Simulation summary

## SrOHBr (space group P2_13)
r2SCAN+rVV10 results
theoretical minimum vertical gap between the valence and conduction bands: 5.24 eV

## CdSb2O6 (space group P-31m)
hybrid DFT (HSE06) results
theoretical minimum vertical gap between the valence and conduction bands: 3.84 eV

## cubic double perovskite MnSr2TeO6
DFT (r2SCAN) results
theoretical minimum vertical gap between the valence and conduction bands: 0.64 eV

## B-type Tm2O3
hybrid DFT (HSE06) results
remark: 4f levels left out
theoretical minimum vertical gap between the valence and conduction bands: 6.07 eV
lab value: Tm2O3 (Ia-3): band gap = 5.4 eV (optical edge)

## CdNa2Se2 (space group Iba2)
hybrid DFT (HSE06) results
theoretical minimum vertical gap between the valence and conduction bands: 2.34 eV
ρ: 3.85 g/cm3
formation energy with respect to competing phases: 13 meV atom⁻¹

## HgRb2F4 (space group I4/mmm)
hybrid DFT (HSE06) results
theoretical minimum vertical gap between the valence and conduction bands: 5.26 eV

## ScOF (space group I4_1md)
hybrid DFT (HSE06) results
theoretical minimum vertical gap between the valence and conduction bands: 6.59 eV
ρ: 3.18 g/cm3
formation energy with respect to competing phases: 127 meV atom⁻¹

## K2As3 (space group Fmmm)
hybrid DFT (HSE06) results
theoretical minimum vertical gap between the valence and conduction bands: 0.92 eV

## CsPaSe3 (space group Pnma)
hybrid DFT (HSE06) results
theoretical minimum vertical gap between the valence and conduction bands: 2.39 eV

## PdK2Cl4 (space group P4/mmm)
HSEsol results
theoretical minimum vertical gap between the valence and conduction bands: 3.22 eV
ρ: 2.70 g/cm3
formation energy with respect to competing phases: -68 meV atom⁻¹
lab value: optical gap = 1.83 eV (single crystal, 8 K, optical absorption), density = 2.67 g/cm³ (flotation)

## ZnCuRbTe2 (space group I-4m2)
HSEsol results
theoretical minimum vertical gap between the valence and conduction bands: 1.82 eV
ρ: 5.64 g/cm3
formation energy with respect to competing phases: 1 meV atom⁻¹

## NaB2F7 (space group Pc)
hybrid DFT (HSE06) results
theoretical minimum vertical gap between the valence and conduction bands: 10.50 eV